Simulation summary

Calculations on Ga4Se3S (P3m1) (+2% biaxial strain in the (0001) plane, other dimensions held) with PBE+D3(BJ) yield a calculated smallest direct gap of 0.571 eV. With PBEsol, we obtain for Al$_{2}$PAs (R3m) a calculated smallest direct gap of 2.040 eV. With GFN1-xTB (tight binding), we obtain for an ultrathin sheet of MoSe$_{2}$ (in-plane strain: -1.5%, biaxial) a calculated smallest direct gap of 1.474 eV. With HSE06, we obtain for MgCd$_{2}$Hg$_{3}$Se$_{6}$ (P3m1) a calculated smallest direct gap of 0.668 eV. Calculations on Ga$_{4}$Br$_{7}$ (R-3m) ((0001)-plane biaxial strain: -0.75%) with LDA yield a calculated smallest direct gap of 2.081 eV. With HSEsol, we obtain for Sn$_{3}$Si$_{7}$ (R3m) a calculated smallest direct gap of 0.684 eV. Calculations on Au$_{2}$InGaO$_{4}$ (C2/m) (-2% [001] uniaxial strain) with r²SCAN (remark: doubtful: the gap is so narrow that the bands may be crossed or inverted) yield a calculated smallest direct gap of 0.368 eV. Calculations on Si$_{2}$GeO$_{6}$ (C222) ((100)-plane biaxial strain: -1.5%) with PBE0@PBE yield a calculated smallest direct gap of 7.295 eV. Calculations on MgScSe$_{2}$I (I-4m2) (at 3 GPa) with HSE03 yield a calculated smallest direct gap of 2.526 eV. With PBEsol, we obtain for Bi2YScO6 (P3m1) a calculated smallest direct gap of 1.835 eV. Calculations on GaAlO$_{3}$ (Pmn2$_{1}$) ((001)-plane biaxial strain: +1%) with HSE06@PBE yield a calculated smallest direct gap of 4.309 eV. Experiment gives GaAlO3 (alloy, R-3c) a band gap of 6.45 eV (film, XPS energy-loss onset). Calculations on InGaAlSb$_{3}$ (P3m1) with HSE06 yield a calculated smallest direct gap of 0.174 eV.